Calculated properties

Compound	Space group	experimental value	Theory	Remark	Result
HgSe	P4_3, no. 78	HgSe (α, F-43m): formation enthalpy -58 kJ/mol, or -0.301 eV/atom (298 K, average of high-temperature measurements, third law vapour pressure)	DFT-r2SCAN	-	E_form -0.18 eV per atom
CuSbCl	P-3m1, no. 164	-	r2SCAN+rVV10	-	bulk modulus K 41 GPa
Ba2FeWO6	Fm-3m	volume 13.46 Å³/atom (diffraction)	r2SCAN+U	-	mean atomic volume 13.6 Å³ per atom
V4OF6	P4/mmm, no. 123	-	r2SCAN+U	-	maximum magnetic moment on an individual atom 2.14 μ_B; μ0M 0.00 T; FM stabilisation energy against the most favourable competing order -189.3 meV per magnetic atom
BeV2N4	I-42d	-	DFT-r2SCAN	-	mean atomic volume 10.4 Å³ per atom
K2Fe2Cr3O9	P-3m1	-	r2SCAN+U	-	mean atomic volume 13.0 Å³ per atom
LaCeAl2O6	R32, no. 155	-	DFT-r2SCAN	the magnetic order is undecided	FM stabilisation energy against the most favourable competing order -0.1 meV per magnetic atom
lacunar spinel GaV4Se8	F-43m, no. 216	GaV4Se8 (rhombohedral distorted lacunar spinel, R3m): saturation moment per atom 0.06538 μB (1.8 K, SQUID magnetometry)	DFT-PBE	-	net magnetic moment μ 0.38 μB/atom